Calculated properties

According to r2SCAN, the Ta₃W(104) surface [P4/nmm] has a surface energy γ of 2.80 J/m². According to r2SCAN+rVV10, orthorhombic As has a modulus of rigidity of 18 GPa and a Young's modulus of 46 GPa. Experiment gives As (R-3m) a Young's modulus of 39 GPa. At the r2SCAN level, O₅Sn₃V [Pmmn] shows a largest atom-resolved magnetic moment of 0.69 μB, a saturation magnetization of 0.00 T and an E(lowest non-FM order) − E(FM) of -1 meV per magnetic atom. At the r2SCAN level, O₃SrTc [Cmc2₁] shows a largest atom-resolved magnetic moment of 1.32 μB, a saturation magnetization of 0.00 T and an E(lowest non-FM order) − E(FM) of -219 meV per magnetic atom. Experimentally, O3SrTc (perovskite, Pnma) has an ordered moment of 1.9 μB (powder, for Tc, earlier experiment). According to r2SCAN, LuScOsAu [P4/nmm] has a magnetic moment per atom of 0.00 Bohr magnetons per atom. At the PBEsol+DMFT at 600 K level, Cr₃Ir₄MoO₂₀ [P1] (double counting: following, bands: pbesol, kelvin: 600) shows a percentage of magnetic-ion-derived states at the poorer edge of the DMFT gap Eg, reported as 0 if Eg is zero or set by a wide band of 0.00 %. At the r2SCAN+rVV10 level, Hg₆LiO₂₄Os₇ [P-1] (remark: the magnetic order is undecided) shows a largest atom-resolved magnetic moment of 1.16 μB, a saturation magnetization of 0.03 T and an abs(P(EF)) of 0.00 %. At the HSE06 level, La2FeMoO6 [P21/c] shows a largest atom-resolved magnetic moment of 4.05 μB and a saturation magnetization of 0.73 T. According to r2SCAN+rVV10, Al₂SiTe [I-42d] has a mean atomic volume of 26.2 Å^3/atom. According to r2SCAN+U, HfLaMnO₅ [C2] has a formation energy per atom of -3.21 eV atom⁻¹. At the r2SCAN level, Au₂Cs₂Sn [I-42d] shows a calculated band gap of 0.69 eV. According to r2SCAN+U, BaMnO₅Ta [C2/m] has a mean atomic volume of 12.7 Å^3/atom.